Calculations on Kr (Im3̄m) with GW (G0W0@LDA) yield a calculated direct band gap of 11.32 eV. As measured, Kr (Fm-3m) has an optical gap of 10.17 eV (n=1 exciton in vacuum-ultraviolet absorption).
Calculations on Sn₂SBr₂ (R3̄m) with GW (G0W0@HSE06) yield a calculated direct band gap of 1.510 eV.
Calculations on LiBa₄Bi₃O₁₂ (Im3̄m) (+2% uniaxial strain along [111], other dimensions held) with MS0 yield a calculated bandgap energy of 1.08 eV.
Calculations on Rb₂KAu₃Bi₂ (R3̄m) (+1.5% shear strain between [0001] and [11-20]) with PBEsol yield an electron band mass of 0.24 mₑ.
With HSE06, we obtain for Th₄N₂Bi₂SO (C222) (+1.5% biaxial strain in the (100) plane, other dimensions held) a calculated direct band gap of 0.621 eV, a strain energy of 6.094 meV atom⁻¹ and an average in-plane stress (σxx + σyy)/2 (tensile > 0) of 2.815 GPa.
Calculations on BaSb₂O₆ (C2/c) with SevenNet-0 (machine-learned potential) (remark: without LO-TO splitting) yield a maximum zone-center phonon frequency (no LO-TO splitting) of 662 cm^-1.
With SG4, we obtain for Cu₂SnS₂Te (Imm2) a K0 of 69 GPa.
Calculations on VPtS₂Se₂ (Pm) with r²SCAN+D3(BJ) yield a magnetic moment of 0.17 μB/atom.